First-principles data

At the CHGNet 0.3.0 (machine-learned potential) level, smithsonite (zinc(II) carbonate) shows an average volume per atom of 9.8 A^3/atom. In experiments on it, the volume is 9.39 Å³/atom (diffraction).
According to HSE06@PBE, α-cadmium diphosphide has a calculated min. direct gap of 2.386 eV. In the lab, CdP2 (P43212) shows a band gap of 2.02 eV (single crystal, 293 K).
At the LAK level, YInAlN3 (Amm2) shows a calculated min. direct gap of 0.669 eV.
According to MACE-MPA-0 (machine-learned potential), CGe₅Si₂ (P3m1) (+3% uniaxial strain along [11-20]) has an average volume per atom of 20.1 A^3/atom.
According to GGA-PBE, SrCaRu2O6 (I-42m) has an E_form of -1.80 eV/atom.
At the DFT-LDA level, CuPt-ordered AsIn₂P (+1% uniaxial strain along [0001]) shows a min. optical phonon freq. at Γ (imag. as negative) of 47.74 cm⁻¹.
According to BKS (force field), alpha-quartz SiO2 (P3121) (+2% biaxial strain in the (0001) plane, other dimensions held) has a strain energy of 3.002 meV/atom and an average in-plane stress (tensile positive) of 1.819 GPa.
At the GFN1-xTB (tight binding) level, rock-salt VC (Fm-3m) (+2% biaxial strain in the (001) plane) shows a strain energy of 10.91 meV/atom and an average in-plane stress (tensile positive) of 8.140 GPa.
According to GGA-PBEsol, Heusler Co2MnGa (Fm-3m) has a cell parameter a of 5.656 angstrom, a density of 8.905 g/cm³ and a mean distance to the closest neighbouring atom of 2.449 angstrom. As measured, Co2MnGa (Fm-3m) has a = 5.77 Å (L21, 298 K).
According to MACE-MPA-0 (machine-learned potential), N₈SnZr₅ (R3̄m) has a C44 of 41.73 GPa, a ν_VRH of 0.339, a longitudinal wave speed cL in a polycrystal of 6.215 km/s, an isotropic aggregate VS of 3.071 km/s and a Debye temperature from elastic constants of 427.8 K.
At the r²SCAN level, As₂CaIr₂ (I4/mmm) (on the lattice of CaCo2As2) shows a mean distance to the closest neighbouring atom of 2.519 angstrom and a mean Ir-site bond distance (CN = 4) of 2.418 angstrom.
At the GGA-PBEsol level, PtAl4 (Ccce) shows a min. optical phonon freq. at Γ (imag. as negative) of -47.66 cm⁻¹.
At the SevenNet-0 (machine-learned potential) level, CuHgNa (P6̄m2) (remark: without LO-TO splitting) shows a highest optical phonon frequency at Γ of 142 cm⁻¹.
At the optB88-vdW level, Ru2Rh (C2/c) shows an E_form of 0.00 eV/atom.
According to GGA-PBE, GeSi₃Ti₂ (Aem2) has an E_form of -0.32 eV/atom.
At the GGA-PBE level, Fe₃GeZr₂ (P6₃/mmc) (+2% uniaxial strain along [0001]) shows an electronic density of states near the Fermi level (within about 0.4 eV) of 0.628 states/eV per atom, a degree of spin polarisation around EF of -5.09 %, a maximum local spin moment of 1.814 μ_B, a strain energy of 4.230 meV/atom and an applied uniaxial stress (σ > 0 for tension) of 4.503 GPa.
At the DFT-LDA level, CoMoSi (P6̄2m) (+1.5% uniaxial strain along [11-20], other dimensions held) shows an electronic density of states near the Fermi level (within about 0.2 eV) of 1.162 states/eV per atom.
At the SevenNet-0 (machine-learned potential) level, InAlZnO4 (R3m) (+2% biaxial strain in the (0001) plane) shows a strain energy of 6.882 meV/atom and an average in-plane stress (tensile positive) of 4.602 GPa.
At the AM05 level, Ti4VCN4 (R3m) shows an electronic density of states near the Fermi level (within about 0.2 eV) of 0.457 states/eV per atom.
At the WC level, alpha-tungsten silicide (-2% uniaxial strain along [100]) shows an electronic density of states near the Fermi level (within about 0.2 eV) of 0.097 states/eV per atom.
At the DFT-LDA level, 4H diamond (carbon) (P6₃/mmc) (+1.6% uniaxial strain along [0001], other dimensions held) shows a calculated electronic band gap of 4.63 eV. When unstrained C (diamond) is measured, the band gap is 5.5 eV (indirect, CVD diamond, EELS).
According to SevenNet-l3i5 (machine-learned potential), HfS₃Sn (Pnma) has an average volume per atom of 25.2 A^3/atom. In experiments on it, the volume is 23.42 Å³/atom (diffraction).
At the GGA-PBEsol level, C₂VZr (P4/mmm) (+3% biaxial strain in the (001) plane, other dimensions held) shows a mean distance to the closest neighbouring atom of 2.188 angstrom, a d_min(V–first shell) of 2.188 angstrom and a maximum distance from V to its first-shell neighbors of 2.290 angstrom.
According to MACE-MPA-0 (machine-learned potential), Al₆NbTa (Cmmm) (-1.5% biaxial strain in the (010) plane) has a min. optical phonon freq. at Γ (imag. as negative) of 137.2 cm⁻¹.
According to r²SCAN, Cd₂SSe (R3̄m) has a calculated electronic band gap of 0.22 eV.
At the GGA-PBEsol level, c-sodium tetrathioantimonate (+2% uniaxial strain along [111]) shows a cell parameter a of 7.108 angstrom, a density of 2.951 g/cm³, a mean distance to the closest neighbouring atom of 2.555 angstrom, a d_min(Na–first shell) of 2.885 angstrom, a maximum distance from Na to its first-shell neighbors of 2.976 angstrom and a mean transverse strain ε_trans of -0.861 %. Experiment gives unstrained Na3SbS4 (cubic, I-43m) a = 7.191 Å.
According to AM05, Al₃As₂Sb (I4̄m2) (remark: doubtful) has an electron effective mass of 0.13 m_e.
At the GFN1-xTB (tight binding) level, SnGe3 (P3m1) (+1% uniaxial strain along [0001]) shows an average volume per atom of 26.3 A^3/atom.
According to AM05, SSeZn₂ (P4̄m2) has an average volume per atom of 20.9 A^3/atom.
At the r²SCAN level, Ga₄Na₉ (Cmcm) (at 2 GPa) shows a cell parameter a of 5.179 angstrom, a b-axis length of 8.974 angstrom, a lattice parameter c of 26.25 angstrom, a density of 2.644 g/cm³, a mean distance to the closest neighbouring atom of 2.814 angstrom and a d_min(Na–first shell) of 2.916 angstrom.
At the GGA-PBE level, CrN₅Ti₃Zr (I4mm) shows an average volume per atom of 10.1 A^3/atom.
At the GFN1-xTB (tight binding) level, Ge₃Si₂Sn (P3m1) (+1% uniaxial strain along [0001]) shows a strain energy of 0.827 meV/atom and an applied uniaxial stress (σ > 0 for tension) of 1.056 GPa.